{"formula": "monoclinic Ta2LuYO8", "sg": "P2, No. 3", "case": "(010) biaxial strain, ε = -1.2%", "xc": "SCAN", "computed band gap [eV]": 4.51}
{"formula": "hexagonal WVS2Se2", "sg": "P-6m2, No. 187", "case": "at 2 gigapascals", "xc": "PBE+D3(BJ)", "density of states within about 0.2 eV of the Fermi level [states/eV per atom]": 0.261, "spin polarisation near the Fermi level [%]": -7.98, "largest spin moment on one atom [μB]": 0.755}
{"formula": "tetragonal LuSi2NbO8", "sg": "I-4m2, No. 119", "case": "(100) biaxial strain, ε = +3.6%", "xc": "GGA-PBE", "energy relative to the unstrained cell [meV/atom]": 39.49, "mean in-plane stress, positive in tension [GPa]": 14.57}
{"formula": "IrFe", "sg": "R-3m", "xc": "GGA-PBEsol", "density of states within about 0.4 eV of the Fermi level [states/eV per atom]": 0.950, "largest spin moment on one atom [μB]": 2.336}
{"formula": "MoWTe4", "case": "two-dimensional structure", "xc": "PBE0@PBE", "electron affinity [eV]": 3.07}
{"formula": "trigonal AlGa2As2Sb", "sg": "P3m1, No. 156", "xc": "DFT-LDA", "lowest optical phonon at the zone centre (negative if imaginary) [cm⁻¹]": 48.08}
{"formula": "orthorhombic Ti2SiGe", "sg": "Pmmm, No. 47", "case": "(100) in-plane biaxial strain of +2.4%, no out-of-plane cell relaxation", "xc": "GGA-PBE", "mean distance to the nearest neighbour [Å]": 2.670, "shortest distance from Si to its first shell of neighbours [Å]": 2.670, "longest distance from Si to its first shell of neighbours [Å]": 2.992}
{"formula": "tetragonal nickel monoxide", "sg": "P4/nmm, No. 129", "xc": "rev-vdW-DF2", "density of states within about 0.4 eV of the Fermi level [states/eV per atom]": 0.864, "shear modulus (Hill average) [GPa]": 33.73, "Young's modulus (Hill average) [GPa]": 91.04, "elastic constant C11 [GPa]": 431.3, "elastic constant C12 [GPa]": 122.6, "elastic constant C13 [GPa]": 42.12, "lab value": "NiO (Fm-3m): shear modulus 90.77 GPa (single crystal, 298 K), Young's modulus 220 GPa (298 K, fully dense)"}
{"formula": "rhombohedral Al2NP", "sg": "R3m, No. 160", "case": "[11-20] axis strained uniaxially by +1%", "xc": "PBE+D3(BJ)", "lattice constant c [Å]": 17.34, "density [g/cm³]": 2.754, "mean distance to the nearest neighbour [Å]": 2.022, "shortest distance from Al to its first shell of neighbours [Å]": 1.899, "longest distance from Al to its first shell of neighbours [Å]": 2.064, "mean transverse strain [%]": -0.268}
{"formula": "TlI-type thallous chloride", "xc": "DFT-LDA", "shear modulus (Hill average) [GPa]": 9.12, "Young's modulus (Hill average) [GPa]": 24.77, "energy relative to the rocksalt structure [meV/atom]": -17.58, "Poisson's ratio (Hill average)": 0.358, "longitudinal speed of sound in a polycrystal [km/s]": 2.386, "lab value": "TlCl (CsCl type, Pm-3m): Poisson's ratio 0.33 (300 K, Hill average from single-crystal constants, ultrasonic pulse); TlCl (Pm-3m): shear modulus 9 GPa, Young's modulus 25 GPa, longitudinal speed of sound 2.26 km/s (298 K)"}
{"formula": "rhombohedral Al2GaIn2P5", "sg": "R3m, No. 160", "case": "[1-100] axis strained uniaxially by +1.2%", "xc": "GGA-PBEsol", "energy relative to the unstrained cell [meV/atom]": 1.067, "uniaxial stress, positive in tension [GPa]": 1.284}
{"formula": "hexagonal germanium(IV) sulfide", "sg": "P6222, No. 180", "case": "with the lattice vectors of SiS2", "xc": "HSE06@PBE", "computed smallest direct gap [eV]": 2.377}
{"formula": "Hf2GeSn", "sg": "P3m1", "xc": "PET-OMat-S (machine-learned potential)", "lowest optical phonon at the zone centre (negative if imaginary) [cm⁻¹]": 46.74}
{"formula": "NaCl-type manganese(II) telluride", "case": "with the lattice vectors of CrTe", "xc": "GGA-PBE", "mean distance to the nearest neighbour [Å]": 2.861, "mean distance from the Mn site to its 6 nearest neighbours [Å]": 2.861}
{"formula": "WSi2C3", "sg": "Imm2", "xc": "SevenNet-l3i5 (machine-learned potential)", "volume [Å³/atom]": 11.3}
{"formula": "monoclinic WSnO5", "sg": "Cm, No. 8", "case": "at 2.5 gigapascals", "xc": "GGA-PBEsol", "computed smallest direct gap [eV]": 2.133}